Benchmark for Sr2Zn2As3 (C2/m)

Volume. Calculations give 23.28 Å³/atom with PET-OMAD-S (machine-learned potential), 24.19 Å³/atom with HSE06, 24.59 Å³/atom with SevenNet-l3i5 (machine-learned potential), 24 Å³/atom with r²SCAN, 24.48 Å³/atom with PBE, 23.32 Å³/atom with PBEsol, 23.63 Å³/atom with r2SCAN+rVV10 and 23.15 Å³/atom with N12. Measurements give 23.86 Å³/atom (173 K, diffraction).